DFT results

rhombohedral IrB3S3 (R3m); r2SCAN meta-GGA; formation energy: -0.4 eV per atom
triclinic Ni2FeCl7 (P1); r²SCAN+rVV10; formation energy: -1.1 eV per atom
monoclinic UAu2Bi7 (C2/m); r2SCAN meta-GGA; formation energy: -0.1 eV per atom
tetragonal MgPt (P4/mmm), nonmagnetic calculation; r2SCAN meta-GGA; formation energy: -0.9 eV per atom; vs observed: MgPt (P213): formation enthalpy = -157 kJ/mol (give or take 0.022, at 298 K, by solution calorimetry)
trigonal Li3Mg2Hg (P3m1); r2SCAN meta-GGA; formation energy: -0.2 eV per atom
rhombohedral KNiCl3 (potassium nickel trichloride) (R-3c); r²SCAN+U+rVV10; formation energy: -1.5 eV per atom
monoclinic Sr2TeOF6 (Cc); r2SCAN meta-GGA; formation energy: -3.2 eV per atom
monoclinic Na3CoF6 (sodium hexafluorocobaltate(III)) (P21/c), nonmagnetic calculation; r²SCAN+U; formation energy: -2.7 eV per atom
orthorhombic Cs2Na2HfTe4 (C222); HSE06 hybrid DFT; formation energy: -1.1 eV per atom
cubic MgNiGe (F-43m); r2SCAN meta-GGA; formation energy: -0.2 eV per atom
orthorhombic MnAgAu (Pnma); r2SCAN meta-GGA; formation energy: -0.2 eV per atom
CsInCrSe3 (Cmcm); r²SCAN+rVV10; formation energy: -0.9 eV per atom
cubic LiMnH3 (Pm-3m); r2SCAN meta-GGA; formation energy: -0.1 eV per atom
CsCu3ZrS4 (C2221); r²SCAN+rVV10; formation energy: -1.0 eV per atom
tetragonal Ba2Ti2Fe2As4O (I4/mmm); r2SCAN meta-GGA; formation energy: -1.3 eV per atom
rhombohedral CaMo2B6 (R-3m); DFT (PBE); formation energy: -0.4 eV per atom